Formula	Space group	Case	experiment	Method	Remark	Result
YAgSeS	P3m1, No. 156	(0001) in-plane biaxial strain of +1%	-	r²SCAN	-	cell volume per atom 25.1 Å³/atom
Ba3PtO4	I4/mmm, No. 139	-	-	MACE-MPA-0 (machine-learned potential)	-	lowest zone-centre optic mode frequency (negative when imaginary) -55.77 cm⁻¹
CoInSb	F-43m, No. 216	-	-	MS2	-	electronic density of states near the Fermi level (within about 0.2 eV) 0.613 states/eV per atom; average Fermi velocity 5.245 10⁵ m/s
Nb3VO10	P1, No. 1	-	-	SevenNet-0 (machine-learned potential)	-	maximum phonon frequency at Γ (simulation cell) 994.6 cm⁻¹; V2O5–Nb2O5 mixing energy (Cc endmembers as reference) -12.21 meV per atom
Na2GeN2	I4/mmm, No. 139	(100) in-plane biaxial strain of -1.5%	-	HSEsol	-	cell volume per atom 15.6 Å³/atom
SrAu2AgGe	Imm2, No. 44	-	-	r²SCAN	-	ΔE_f -0.46 eV atom⁻¹
Fe3Ir	Pm-3n, No. 223	-	-	SevenNet-0 (machine-learned potential)	without LO-TO splitting	highest Γ-point phonon frequency 322 cm⁻¹
Y6Zn3AlGa2	Immm, No. 71	+1.2% uniaxial strain parallel to [001]	-	PET-OMat-S (machine-learned potential)	-	cell volume per atom 23.1 Å³/atom
Nb4W	I4/m, No. 87	-	-	HSE12	-	electronic density of states near the Fermi level (within about 0.2 eV) 0.873 states/eV per atom
ZrAgCu	P-6m2, No. 187	-	-	AM05+SOC	-	electronic density of states near the Fermi level (within about 0.2 eV) 0.662 states/eV per atom; average Fermi velocity 4.611 10⁵ m/s
Ti3Mn2Pd	P4/mmm, No. 123	-	-	r²SCAN-L	-	ΔE_f -0.41 eV atom⁻¹
GdIr3Pt2	P6/mmm	-	-	HSE	without LO-TO splitting	highest Γ-point phonon frequency 227 cm⁻¹
BaSbAsBi	Cm, No. 8	-	-	r²SCAN	-	average distance from As to its 2 nearest neighbors 2.694 Å; average distance from Sb to its 2 nearest neighbors 2.780 Å
ScTi3N4	Cmmm, No. 65	-	-	GGA-PBEsol	-	electronic density of states near the Fermi level (within about 0.2 eV) 0.373 states/eV per atom; G_VRH 193.0 GPa; E_Hill 470.1 GPa; Poisson's ratio (Voigt–Reuss–Hill average) 0.218; longitudinal sound speed in the polycrystalline material 10.10 km s⁻¹; polycrystalline shear wave velocity 6.064 km s⁻¹
Co4Ni	Immm, No. 71	(100) in-plane biaxial strain of +2.4%	-	HSE	-	theoretical energy gap 0.00 eV
ordered LaIn0.5Ga0.5	P4/mmm, No. 123	-	-	HSE	-	lowest zone-centre optic mode frequency (negative when imaginary) 75.87 cm⁻¹
hexagonal-diamond germanium	P6_3/mmc, No. 194	applied [0001]–[11-20] shear of +4.5%	unstrained Ge (4-layer polytype, P63/mmc): highest zone-centre phonon 299 cm⁻¹ (powder, Raman)	MACE-MPA-0+D3(BJ) (machine-learned potential)	without LO-TO splitting	highest Γ-point phonon frequency 285 cm⁻¹
CaBeSi2N4	I-4, No. 82	-	-	GGA-PBEsol	-	elastic-constant Debye temperature T_D 689.0 K
Zr2VB4	Immm, No. 71	-	-	PET-OMAD-S (machine-learned potential)	-	ΔE_f -0.76 eV atom⁻¹
HfZr2Cu	P4/mmm, No. 123	(001) in-plane biaxial strain of +1.6%	-	LDA	-	lowest zone-centre optic mode frequency (negative when imaginary) 93.67 cm⁻¹
Cs2SN2	R-3m, No. 166	-	-	MS-PBEl	-	ΔE_f -0.57 eV atom⁻¹
CdZnS2	P3m1	-	-	GW (G0W0 from HSE06)	-	theoretical energy gap 2.93 eV
ordered W0.5Mo0.5O3	R3m, No. 160	6 GPa	-	MACE-MPA-0 (machine-learned potential)	-	lowest zone-centre optic mode frequency (negative when imaginary) -96.58 cm⁻¹
ordered Mg0.5Zn0.5BeS2	P-42m, No. 111	(001) in-plane biaxial strain of +1%	-	evGW0@r²SCAN	-	theoretical energy gap 4.95 eV
ordered Rb0.5K0.5CaAs	P4mm, No. 99	-	-	HSE	-	theoretical energy gap 1.98 eV
Au2Ga2GeO6	C2/m, No. 12	9 GPa	-	HSE	-	lowest zone-centre optic mode frequency (negative when imaginary) 91.40 cm⁻¹
CdSn2Te2Se	C2, No. 5	-	-	PET-OMat-S (machine-learned potential)	-	lowest zone-centre optic mode frequency (negative when imaginary) -46.23 cm⁻¹
Ni2Li	P-3m1, No. 164	-	-	LDA	-	theoretical energy gap 0.00 eV
In5GaP6	P3m1, No. 156	-	-	GFN1-xTB (tight binding)	-	lowest zone-centre optic mode frequency (negative when imaginary) 31.33 cm⁻¹
HfIrCu	Cmcm	-	-	HSE	-	cell volume per atom 16.2 Å³/atom
Cs5CuO2Te	P4/mmm, No. 123	-	-	r²SCAN	-	electron band mass 0.57 m₀
Al7P3Bi2Sb2	R3m, No. 160	-	-	GGA-PBEsol	-	incompressibility 58 GPa